DFT results

HSE06 gives CsBrF4 [C2/m] a V/N of 21.6 Å³ per atom. PBEsol, Reuss's bound at 300 K gives CsCl-type TmCd [Pm-3m] a PBEsol Reuss bulk modulus K<sub>R</sub> at room temperature of 66 GPa. r2SCAN gives F2 Na1 O2 V1 [P2<sub>1</sub>, monoclinic] a formation energy from the elements of -2.82 eV atom⁻¹. r2SCAN predicts that O4 S3 Sm4 [Amm2, orthorhombic] has a mass density of 6.34 g/cm³ and an energy relative to competing phases of 17 meV atom⁻¹. PET-OMAD, quasi-harmonic to first order (on a structure that the potential relaxed and DFT didn't) predicts that HfTi4Ta [P6/mmm] has a MLIP-predicted CLTE at room temperature, averaged over the three axes of 6.6 ppm/°C, a MLIP-predicted mean CLTE, 300 K to 1000 K of 6.8 ppm/°C, a thermodynamic Grüneisen parameter at room temperature computed with a machine-learned interatomic potential of 1.01, an α<sub>a</sub>(300 K) from a machine-learned interatomic potential of 7.1 ppm/°C, a MLIP-predicted axial thermal expansion coefficient α<sub>b</sub> at room temperature of 7.1 ppm/°C and a thermal expansion coefficient along the c axis at room temperature from a machine-learned potential of 5.4 ppm/°C. PBEsol with the coupling to phonons gives C2 N3 Nb1 Sc2 Ti2 [R-3m, rhombohedral] a Sommerfeld coefficient of 8.88 mJ/(mol K²). r2SCAN predicts that As1 Ge1 Sb1 [Pnma, orthorhombic] (gap: own, wavelength: 589, thickness: 500) has a computed energy of the absorption threshold above the fundamental gap of 0.31 eV, a computed Kane parameter E<sub>p</sub> for the transition across the lowest direct bandgap of 0.69 eV, a variation of the optical absorption onset with polarisation of 0.44 eV, an α at λ = 589 nm of 37.00 per μm, a maximum theoretical power conversion efficiency (PCE) of a solar absorber layer 500 nm thick of 2.6 % and a real refractive index (589 nm) of 4.84. r2SCAN predicts that Ba3 C3 Co1 N3 [R-3c, rhombohedral] has a V/N of 20.7 Å³ per atom. r2SCAN+rVV10 with independent particles and HSE06's gap gives Cl12 Hg1 In1 Y3 [Cm, monoclinic] an independent-particle electronic dielectric constant of 3.36, a maximum theoretical power conversion efficiency (PCE) of a solar absorber layer 500 nm thick of 7.3 % and an α at λ = 589 nm of 0.31 per μm. r2SCAN gives antiperovskite La<sub>3</sub>InN [Pm-3m, cubic] a r2SCAN square-wire resistivity ρ (w = 8 nm, T = 300 K) of 58.2 micro-ohm cm. r2SCAN gives Cl1 Nb1 O4 [P2<sub>1</sub>, monoclinic] an optical dielectric constant of 4.61. r2SCAN+rVV10 predicts that Bi2 Na1 Tl1 [I4/mmm, tetragonal] has a formation energy from the elements of -0.18 eV atom⁻¹. r2SCAN gives Cu [Fm-3m] a V/N of 11.4 Å³ per atom. Measurements on it find a volume of 11.81 Å³/atom (diffraction). r2SCAN+rVV10 gives Cd1 In4 Lu2 Sn1 [I4/mmm, tetragonal] a mass density of 9.32 g/cm³, an energy relative to competing phases of 24 meV atom⁻¹, a cohesive energy E<sub>c</sub> of 3.48 eV atom⁻¹ and a N(E<sub>F</sub>) of 0.36 per eV per atom. r2SCAN+rVV10 gives I5 La1 [P2<sub>1</sub>2<sub>1</sub>2, orthorhombic] a V/N of 41.7 Å³ per atom. r2SCAN predicts that CaBeC [P-6m2] has a total magnetic moment per atom of 0.00 μ_B/atom. r2SCAN gives Mo1 Sc2 Tc7 Zr2 [P3m1, trigonal] a V/N of 17.1 Å³ per atom. HSE06 gives F2 Li1 N1 Sr2 [Immm, orthorhombic] a computed electronic band gap of 2.01 eV. r2SCAN+rVV10 gives anti-K2NiF4-type Ca<sub>4</sub>Bi<sub>2</sub>O a V/N of 26.1 Å³ per atom. r2SCAN predicts that Au2 In1 Li1 [Fm-3m, cubic] has a total magnetic moment per atom of 0.00 μ_B/atom. DD-r2SCANH with spin-orbit coupling predicts that CsAlF4 [I41/a] has a computed electronic band gap of 13.17 eV. r2SCAN predicts that Mo1 Nb1 S2 Se1 [P-1, triclinic] has a formation energy from the elements of -0.99 eV atom⁻¹. r2SCAN+rVV10 gives Hg1 P2 Rb2 Zn1 [Imm2, orthorhombic] a formation energy from the elements of -0.45 eV atom⁻¹. r2SCAN, of the electrons alone predicts that BaMgB2O5 [C2] has a double refraction of 0.087 and an optical index n of 1.656.